First-principles data

Compound, Symmetry, System, Method, Remark, Result, expt.
BaB3C5, "Amm2, No. 38", -, r²SCAN, -, D(E) averaged from about 0.2 eV below to about 0.2 eV above EF 0.067 states/eV per atom, -
Li2VTe2, "P-4m2, No. 115", -, PBE, -, D(E) averaged from about 0.2 eV below to about 0.2 eV above EF 0.494 states/eV per atom; spin polarization P close to the Fermi level 99.99 %; highest spin moment of any atom 2.567 Bohr magnetons, -
PtPdIr2Si4, "Pm, No. 6", -, PBE, -, D(E) averaged from about 0.2 eV below to about 0.2 eV above EF 0.154 states/eV per atom, -
NbWCN, "P3m1, No. 156", "(0001) biaxial strain, ε = +1.5%", PBE, -, D(E) averaged from about 0.2 eV below to about 0.2 eV above EF 0.156 states/eV per atom; Fermi-surface average of vF 3.152 10⁵ m/s; E_strained − E_unstrained 11.36 meV/atom; mean in-plane stress σ∥ (positive = tensile) 11.01 GPa, -
AlB2-type CaSi2, -, -, PBEsol, -, D(E) averaged from about 0.2 eV below to about 0.2 eV above EF 0.513 states/eV per atom, -
bcc Fe, "Im-3m, No. 229", -, rev-vdW-DF2, -, D(E) averaged from about 0.2 eV below to about 0.2 eV above EF 0.976 states/eV per atom; Fermi-surface average of vF 4.061 10⁵ m/s; spin polarization P close to the Fermi level 44.39 %; G_VRH 94.44 GPa; Young's modulus E in the Hill approximation 246.1 GPa; elastic tensor component C11 303.0 GPa, "shear modulus 83 GPa (bcc), Young's modulus 200 GPa (bcc, average), C11 237 GPa (bcc, 250 K)"
La2ScTiO6, "Fm-3m, No. 225", -, PBEsol, -, D(E) averaged from about 0.2 eV below to about 0.2 eV above EF 0.420 states/eV per atom, -
Ni2InSn, "Fm-3m, No. 225", "(001) biaxial strain, ε = +1%", vdW-DF-cx, -, D(E) averaged from about 0.2 eV below to about 0.2 eV above EF 0.322 states/eV per atom; Fermi-surface average of vF 8.023 10⁵ m/s; E_strained − E_unstrained 1.335 meV/atom; mean in-plane stress σ∥ (positive = tensile) 1.311 GPa, -
NbAl2, I4/mmm, at 3 GPa, PBEsol, -, D(E) averaged from about 0.2 eV below to about 0.2 eV above EF 0.705 states/eV per atom; Fermi-surface average of vF 4.544 10⁵ m/s, -
antifluorite Mg2Sn, -, external pressure of 3 GPa, LDA+SOC, doubtful, D(E) averaged from about 0.2 eV below to about 0.2 eV above EF 0.088 states/eV per atom, -
Sr2RuNbO6, "I4/m, No. 87", "(001) biaxial strain, ε = -1.5%", LDA, -, D(E) averaged from about 0.2 eV below to about 0.2 eV above EF 0.395 states/eV per atom; spin polarization P close to the Fermi level -53.76 %; highest spin moment of any atom 0.481 Bohr magnetons, -
rock-salt TaC, -, -, r²SCAN+rVV10, -, D(E) averaged from about 0.2 eV below to about 0.2 eV above EF 0.298 states/eV per atom; Fermi-surface average of vF 10.23 10⁵ m/s; free-carrier plasma energy averaged over all directions 8.451 eV; ⟨ρλ⟩ (orientational average) 7.002 10⁻¹⁶ Ω m², plasma energy 7.9 eV (fit to optical phase data)
PtPdSi, "F-43m, No. 216", -, LDA, -, D(E) averaged from about 0.2 eV below to about 0.2 eV above EF 0.448 states/eV per atom; Fermi-surface average of vF 6.467 10⁵ m/s, -
Ti2PtPdSi4, "Pm, No. 6", -, revPBE, -, D(E) averaged from about 0.2 eV below to about 0.2 eV above EF 0.357 states/eV per atom, -
KBSe2, "Cm, No. 8", external pressure of 5 GPa, RPBE, -, D(E) averaged from about 0.2 eV below to about 0.2 eV above EF 0.349 states/eV per atom; Fermi-surface average of vF 3.730 10⁵ m/s, -
RhCo4Ni, P3m1, +1.5% uniaxial strain along [1-100], PBEsol, -, D(E) averaged from about 0.2 eV below to about 0.2 eV above EF 1.267 states/eV per atom; spin polarization P close to the Fermi level -46.96 %; highest spin moment of any atom 1.721 Bohr magnetons; E_strained − E_unstrained 2.302 meV/atom; uniaxial normal stress (compression negative) 4.535 GPa, -
Li2AuCuCd4, "R3m, No. 160", cell parameters taken from Li2AuAgCd4, PBE, -, D(E) averaged from about 0.2 eV below to about 0.2 eV above EF 0.303 states/eV per atom, -
NbVO4, "Cmmm, No. 65", +2.25% axial strain along [001] at fixed cross-section, r²SCAN, -, D(E) averaged from about 0.2 eV below to about 0.2 eV above EF 0.218 states/eV per atom; spin polarization P close to the Fermi level 92.90 %; highest spin moment of any atom 1.807 Bohr magnetons; E_strained − E_unstrained 3.230 meV/atom; uniaxial normal stress (compression negative) 3.734 GPa, -
CuCo3, "P-6m2, No. 187", -, PBE, -, D(E) averaged from about 0.2 eV below to about 0.2 eV above EF 1.032 states/eV per atom; Fermi-surface average of vF 2.746 10⁵ m/s; spin polarization P close to the Fermi level -67.75 %; highest spin moment of any atom 1.610 Bohr magnetons, -
TlGaBi2, "P4/mmm, No. 123", "(001) biaxial strain, ε = +2%", PBE, doubtful, D(E) averaged from about 0.2 eV below to about 0.2 eV above EF 0.433 states/eV per atom; Fermi-surface average of vF 6.119 10⁵ m/s, -
Ni, Fm-3m, -, PBE, -, D(E) averaged from about 0.2 eV below to about 0.2 eV above EF 1.597 states/eV per atom; Fermi-surface average of vF 2.933 10⁵ m/s; spin polarization P close to the Fermi level -78.76 %; highest spin moment of any atom 0.661 Bohr magnetons, "ordered moment 0.6 μB (fcc, for Ni, 0 K, neutron diffraction)"
Na4IrO4, "I4/m, No. 87", uniaxially strained by -3.6% along [110], r²SCAN, -, D(E) averaged from about 0.2 eV below to about 0.2 eV above EF 0.869 states/eV per atom; spin polarization P close to the Fermi level -7.59 %; highest spin moment of any atom 0.356 Bohr magnetons, -
TiPt, "Pm-3m, No. 221", cell parameters taken from TiFe, revPBE, -, D(E) averaged from about 0.2 eV below to about 0.2 eV above EF 1.224 states/eV per atom, -
PtPdGeSi, "Pm, No. 6", -, PW91, -, D(E) averaged from about 0.2 eV below to about 0.2 eV above EF 0.280 states/eV per atom, -